Benchmark for Pd5CdSe (P4/mmm)

Lattice constant a: calculated: DFT-PBE 4.066 Å; DFT-PBEsol 3.997 Å; DFT (r2SCAN) 4.026 Å | expt.: 4.006 Å (powder XRD)
Lattice constant c: calculated: DFT-PBEsol 6.985 Å; DFT (r2SCAN) 7.078 Å; DFT-PBE 7.128 Å | expt.: 7.005 Å (powder XRD)